First-principles data

Within HSE06@PBE, K3Ta2NbO9 (No. 123) is found to have a theoretical band gap of 3.49 eV.
Within GGA-PBE, LuScSi2O7 (No. 5) (-1.6% biaxial strain in the (010) plane) is found to have a volume of 12.1 Å³/atom.
Within r²SCAN, MnRu2Co (No. 44) is found to have a density of states within about 0.2 eV of the Fermi level of 0.932 states/eV per atom, a mean Fermi velocity of 3.001 10⁵ m/s, a spin polarisation near the Fermi level of -7.06 % and a largest spin moment on one atom of 3.215 μB.
Within GGA-PBE, δ2-MoN (-1.5% biaxial strain in the (11-20) plane) is found to have a strain normal to the (11-20) plane of 1.181 %.
LiFeN (No. 186) (+0.75% uniaxial strain along [0001]) was studied in rSCAN, where its theoretical smallest direct gap equals 0.695 eV.
ordered Mg0.5Zn0.5Se (No. 156) was studied in DFT-LDA, where its theoretical smallest direct gap equals 1.455 eV.
Within r²SCAN, α-WO3 (No. 129) (-2% biaxial strain in the (001) plane) is found to have a volume of 13.8 Å³/atom. In the lab, unstrained WO3 (P4/nmm) shows a volume of 13.83 Å³/atom (diffraction).
Within GGA-PBE, ordered WS1.25Se0.75 (No. 156) is found to have a mean electron mass of 0.54 m_e.
Al3PAs2 (No. 44) (+2% uniaxial strain along [010]) was studied in r²SCAN, where its volume equals 22.3 Å³/atom.
Within GGA-PBEsol, LuOBr (No. 129) is found to have a bulk modulus of 31 GPa.
CrO3 (No. 40) (-1.2% biaxial strain in the (001) plane) was studied in PBE+D3(BJ), where its volume equals 14.3 Å³/atom. Measurements on unstrained CrO3 (Ama2) find a volume of 14.71 Å³/atom (diffraction).
Ta6AlSiC4 (No. 187) was studied in rev-vdW-DF2, where its density of states within about 0.4 eV of the Fermi level equals 0.327 states/eV per atom.
Within PBE+U, SrYV2O6 (No. 31) is found to have a lattice constant a of 7.809 Å, a lattice constant b of 5.559 Å and a lattice constant c of 5.457 Å.
Within GGA-PBEsol, hexagonal diamond (C) (at 6 GPa) is found to have a lattice constant a of 2.490 Å, a lattice constant c of 4.146 Å, a density of 3.583 g/cm³, a mean distance to the nearest neighbour of 1.529 Å, a shortest distance from C to its first shell of neighbours of 1.529 Å and a longest distance from C to its first shell of neighbours of 1.552 Å. In the lab, C (P63/mmc) at ambient pressure shows a = 2.49, c = 4.144 Å (diffraction). In the lab, C (hexagonal diamond, P63/mmc) at ambient pressure shows a density of 3.51 g/cm³ (theoretical density).
Within rev-vdW-DF2, CdI2-type FeBr2 (on the lattice of CoBr2) is found to have a mean distance to the nearest neighbour of 2.598 Å and a mean distance from the Fe site to its 6 nearest neighbours of 2.598 Å.
Within SCAN, TiNbN2 (No. 123) (+1.6% uniaxial strain along [001]) is found to have an energy relative to the unstrained cell of 3.987 meV/atom and a uniaxial stress, positive in tension of 8.119 GPa.
Within GGA-PBEsol, Ru3Pd2Ge2Si3 (Cmmm) (at 4.5 GPa) is found to have a density of states within about 0.2 eV of the Fermi level of 0.302 states/eV per atom.
Ag3BO3 (No. 155) (+2.4% uniaxial strain along [0001]) was studied in GGA-PBEsol, where its energy relative to the unstrained cell equals 0.715 meV/atom and its uniaxial stress, positive in tension equals 0.914 GPa.
Cu2Se (Pn-3m) was studied in GGA-PBE (remark: doubtful), where its hole mass (harmonic mean over directions) equals 0.834 m_e. Experimentally, Cu2Se (phase not stated) has a hole mass of 0.5 m_e (300 K).
PtAg (No. 187) (+2.25% uniaxial strain along [0001]) was studied in r²SCAN, where its volume equals 16.3 Å³/atom.
Within GGA-PBEsol, Pb4Zr2Sb2O13 (No. 44) (-1.2% uniaxial strain along [100]) is found to have a volume of 14.4 Å³/atom.
Within GGA-PBE, Rb2CaZnF6 (No. 123) is found to have a volume of 16.6 Å³/atom.
SbB5P6 (Cm) was studied in GGA-PBE, where its volume equals 14.3 Å³/atom.
ordered Mg0.2Zn0.8S0.8Se0.2 (No. 160) (+1.5% uniaxial strain along [1-100]) was studied in DFT-LDA, where its mean transverse strain equals -0.460 %.
InGaSb2 (P3m1) was studied in GGA-PBE, where its lowest optical phonon at the zone centre (negative if imaginary) equals 31.86 cm⁻¹.
A two-dimensional (2D) nanosheet of Sb2Ge2S5 was studied in GGA-PBE, where its ionization energy equals 5.57 eV.
Within revPBE, CsCl-type TaMo (+0.5% biaxial strain in the (111) plane) is found to have a volume of 17.1 Å³/atom.
InAs (-2% biaxial strain in the (001) plane) was studied in GGA-PBEsol, where its theoretical band gap equals 0.00 eV. In the lab, unstrained InAs (sphalerite, F-43m) shows a band gap of 0.36 eV (at Γ).
CoCuMo2 (No. 123) was studied in GGA-PBEsol, where its lowest optical phonon at the zone centre (negative if imaginary) equals 131.8 cm⁻¹.
Within PET-OMat-S (machine-learned potential), Sr2CdWS6 (No. 87) is found to have an energy of formation of -0.99 eV/atom.
Within GGA-PBEsol, Ga6S7 (No. 11) (at 6 GPa) is found to have a lattice constant a of 8.209 Å, a lattice constant b of 3.555 Å, a lattice constant c of 15.29 Å, a density of 4.864 g/cm³, a mean distance to the nearest neighbour of 2.373 Å and a mean distance from the Ga site to its first shell of neighbours of 2.535 Å.
Within r²SCAN, In5AlP4As2 (P3m1) (-3% biaxial strain in the (0001) plane) is found to have a volume of 24.6 Å³/atom.